First-principles data

Q: What does PBEsol give for tetragonal ordered Hf0.5Zr0.5O2 (space group P-4m2, #115) (-2% (001) biaxial strain)?
A: The lattice constant a is 3.498 Å, the lattice constant c is 5.204 Å, the density is 8.704 g/cm³, the mean distance to the nearest neighbour is 2.047 Å, the shortest distance from Hf to its first shell of neighbours is 2.041 Å and the longest distance from Hf to its first shell of neighbours is 2.041 Å.

Q: What does PBE give for tetragonal TmEr4Ni2Sn (space group I4/mcm, #140)?
A: The lattice constant a is 7.574 Å and the lattice constant c is 13.25 Å.

Task: estimate the PBE+U result for trigonal NaMn2F6 (space group P321, #150).
Answer: lattice constant a 9.273 Å and lattice constant c 4.803 Å

Task: estimate the LDA result for rhombohedral Cr2S3 (space group R-3, #148).
Answer: lattice constant a 5.673 Å, lattice constant c 15.96 Å, density 4.484 g/cm³ and mean distance to the nearest neighbour 2.304 Å
Measurements on it find a = 5.94, c = 16.67 Å and a density of 3.77 g/cm³ (rhombohedral).

Q: What does PBEsol give for monoclinic PtNiSi2 (space group Pm, #6)?
A: The lattice constant a is 5.740 Å, the lattice constant b is 3.396 Å, the lattice constant c is 7.956 Å, the density is 9.992 g/cm³, the mean distance to the nearest neighbour is 2.361 Å and the β of the conventional cell is 94.86 °.

Task: estimate the PBE result for monoclinic IrNi3Si4 (space group Pm, #6) (+2% (100) biaxial strain).
Answer: lattice constant a 5.169 Å, lattice constant b 3.428 Å, lattice constant c 5.950 Å, density 7.571 g/cm³, mean distance to the nearest neighbour 2.336 Å and shortest distance from Ir to its first shell of neighbours 2.373 Å

Q: What does PBE give for In2Si2O7 (space group C2/m)?
A: The lattice constant a is 6.720 Å, the lattice constant b is 8.746 Å, the lattice constant c is 4.763 Å, the density is 4.843 g/cm³, the mean distance to the nearest neighbour is 1.732 Å and the β of the conventional cell is 103.0 °.
As measured, it has a = 6.626, b = 8.604, c = 4.707 Å (single crystal, 300 K, single-crystal X-ray diffraction, on the paper's own axes) and a density of 5112 kg/m³.

Task: estimate the PBEsol result for orthorhombic Ta2Nb4AsP5 (space group Imm2, #44) (+1.5% (001) biaxial strain).
Answer: lattice constant a 3.377 Å, lattice constant b 3.392 Å, lattice constant c 33.57 Å, density 8.321 g/cm³, mean distance to the nearest neighbour 2.531 Å and shortest distance from Nb to its first shell of neighbours 2.517 Å

Task: estimate the PBE result for orthorhombic YScAl2N4 (space group Cmmm, #65) (under an applied pressure of 12 GPa).
Answer: lattice constant a 6.214 Å, lattice constant b 8.774 Å, lattice constant c 3.103 Å, density 4.787 g/cm³, mean distance to the nearest neighbour 2.169 Å and shortest distance from Al to its first shell of neighbours 2.195 Å

Q: What does r2SCAN give for monoclinic HfNb2TiC4 (space group C2/m, #12) (-1.5% (100) biaxial strain)?
A: The lattice constant a is 10.62 Å, the lattice constant b is 3.123 Å, the lattice constant c is 5.408 Å, the density is 8.649 g/cm³, the mean distance to the nearest neighbour is 2.204 Å and the shortest distance from Ti to its first shell of neighbours is 2.208 Å.

Task: estimate the PBEsol result for orthorhombic ordered Si0.5Sn0.5 (space group Pmma, #51) (-1.2% (100) biaxial strain).
Answer: lattice constant a 4.200 Å, lattice constant b 4.194 Å, lattice constant c 5.945 Å, density 4.656 g/cm³, mean distance to the nearest neighbour 2.497 Å and shortest distance from Si to its first shell of neighbours 2.426 Å

Task: estimate the PBE result for ScGaO3 (space group R3c) (at 2.5 GPa).
Answer: lattice constant a 5.197 Å, lattice constant c 13.84 Å, density 5.008 g/cm³, mean distance to the nearest neighbour 1.968 Å, shortest distance from Sc to its first shell of neighbours 2.065 Å and longest distance from Sc to its first shell of neighbours 2.176 Å